Calculated properties

With HSEsol, we obtain for Ca3Ga3TaSi2O14 in P321 an optical permittivity ε_opt of 3.17.
Experimentally, EuCd2P2 (P-3m1) has a band gap of 1.23 eV (4 K, infrared transmission edge). With AM05, we obtain for EuCd₂P₂ in P3̄m1, #164 a computed energy gap of 0.00 eV.
Experiment gives EuTiO3 (Pm-3m) a = 3.908 Å (295 K, laboratory powder XRD). With r2SCAN+rVV10, we obtain for EuTiO3 in Pm-3m a length of lattice vector a of 3.888 Å.
Calculations on Laves phase RbBi₂ with DFT (PBEsol) yield a formation energy from the elements of -0.33 eV per atom.
In the lab, Cs2TeI6 (Fm-3m) shows a = 11.72 Å (cubic). Calculations on cesium tellurium iodide in Fm3̄m, #225 with HSEsol yield a length of lattice vector a of 11.636 Å.
When GaV4S8 (F-43m) is measured, the volume is 17.34 Å³/atom (diffraction). Calculations on cubic GaV₄S₈ with BEEF-vdW yield a cell volume per atom of 17.9 Å³/atom.
As measured, RuP4 (P-1) has a band gap of 0.64 eV (h, triclinic, powder, 400 to 550 K, thermal gap, twice the resistivity activation energy, resistivity vs temperature). Calculations on beta-RuP4 in P-1 with optB88-vdW yield a computed energy gap of 1.06 eV.
Calculations on Fe₂MnSi in Fm3̄m, #225 with RPBE yield a formation energy from the elements of -0.30 eV per atom.